Simulation summary

Q: What does DFT-PBE give for ordered HgSe$_{0.5}$Te$_{0.5}$ (space group P3m1, trigonal)?
A: The cell volume per atom is 33.9 A^3/atom.

Task: estimate the rigid-ion Morse (force field) result for O6 Sn1 Sr2 Zr1 (space group Pmm2, orthorhombic) (under 12 GPa) (remark: doubtful).
Answer: cell volume per atom 13.1 A^3/atom

Q: What does PET-OMat-S (machine-learned potential) give for Hg1 Tm1 (space group Pm-3m, cubic)?
A: The cell volume per atom is 24.8 A^3/atom.
Experiment gives it a volume of 23.96 Å³/atom (diffraction).

Q: What does PET-OMAD-S (machine-learned potential) give for NbCSi (space group Fdd2) (at 1.5 GPa)?
A: The cell volume per atom is 11.6 A^3/atom.

Task: estimate the CHGNet 0.3.0+D3(BJ) (machine-learned potential) result for Mo2 S5 Se3 W2 (space group P3m1, trigonal) (+3% isotropic strain within the (0001) plane).
Answer: cell volume per atom 19.0 A^3/atom

Task: estimate the DFT-PBEsol result for ordered Hg$_{0.5}$Zn$_{0.5}$Se (space group P3m1, trigonal) (-2.4% axial strain in the [1-100] direction).
Answer: cell volume per atom 25.3 A^3/atom

Task: estimate the optB88-vdW result for F2 H2 In1 Li1 (space group R3m, rhombohedral).
Answer: cell volume per atom 11.4 A^3/atom

Q: What does PET-OMat-S (machine-learned potential) give for Mo2 N4 Nb1 Zr1 (space group P2/m, monoclinic) (+0.75% isotropic strain within the (001) plane)?
A: The cell volume per atom is 11.0 A^3/atom.

Q: What does rigid-ion Morse (force field) give for Nd2 Ni1 O4 (space group I4/mmm, tetragonal) (under 3 GPa) (remark: not the ground state)?
A: The cell volume per atom is 13.2 A^3/atom.
In experiments on Nd2 Ni1 O4 (I4/mmm) at ambient pressure, the volume is 12.96 Å³/atom (diffraction).

Task: estimate the DFT-r2SCAN result for IrWO5 (space group Amm2) (-1% uniaxial strain along [010]).
Answer: cell volume per atom 12.9 A^3/atom

Task: estimate the DFT-r2SCAN result for Co2NiSi6 (space group I4/mmm).
Answer: cell volume per atom 12.7 A^3/atom

Task: estimate the DFT-PBE result for Ge2 Ni1 Pd1 (space group Pmn2$_1$, orthorhombic).
Answer: cell volume per atom 15.2 A^3/atom

Q: What does DFT-PBE give for CsCl-type LaHg?
A: The cell volume per atom is 30.0 A^3/atom.
Experimentally, LaHg (Pm-3m) has a volume of 28.85 Å³/atom (diffraction).

Task: estimate the DFT-PBE result for Cd2 O7 V2 (space group C2/m, monoclinic) (-3.6% isotropic strain within the (001) plane).
Answer: cell volume per atom 14.2 A^3/atom
In experiments on unstrained Cd2 O7 V2 (P-1), the volume is 12.79 Å³/atom (296 K, diffraction).

Task: estimate the DFT (LDA) result for Al1 Ga1 N1 P1 (space group P3m1, trigonal) (+2% axial strain in the [0001] direction).
Answer: cell volume per atom 14.9 A^3/atom

Task: estimate the PET-OMAD-S+D3(BJ) (machine-learned potential) result for Cd4 Hg2 S5 Se1 (space group P3m1, trigonal) (+3% isotropic strain within the (11-20) plane).
Answer: cell volume per atom 25.4 A^3/atom

Q: What does MACE-MPA-0 (machine-learned potential) give for ordered PbS$_{0.4}$Se$_{0.6}$ (space group C2/m, monoclinic)?
A: The cell volume per atom is 29.0 A^3/atom.

Task: estimate the GFN1-xTB (tight binding) result for 3C-SiC (space group F-43m) (+3% biaxial strain in the (111) plane).
Answer: cell volume per atom 11.8 A^3/atom
Experiment gives unstrained SiC (F-43m) a volume of 10.35 Å³/atom (diffraction).

Task: estimate the DFT-PBE result for beta-AgBiSe$_2$.
Answer: cell volume per atom 25.2 A^3/atom
As measured, it has a volume of 24.77 Å³/atom (diffraction).

Q: What does SevenNet-l3i5 (machine-learned potential) give for S1 Se1 Te1 Zn3 (space group P3m1, trigonal) (-1.5% isotropic strain within the (11-20) plane)?
A: The cell volume per atom is 24.1 A^3/atom.

Q: What does DFT-PBE give for Cl3 P3 Sr2 Zr2 (space group Amm2, orthorhombic)?
A: The cell volume per atom is 25.1 A^3/atom.

Q: What does rigid-ion Morse (force field) give for Ca2ZnO3 (space group Immm) (+3.6% biaxial strain in the (001) plane)?
A: The cell volume per atom is 12.8 A^3/atom.

Q: What does DFT-r2SCAN give for ordered Mg$_{0.25}$Zn$_{0.75}$Te (space group Amm2, orthorhombic)?
A: The cell volume per atom is 29.8 A^3/atom.

Task: estimate the DFT-r2SCAN result for Si1 Ti1 (space group Cmmm, orthorhombic).
Answer: cell volume per atom 14.4 A^3/atom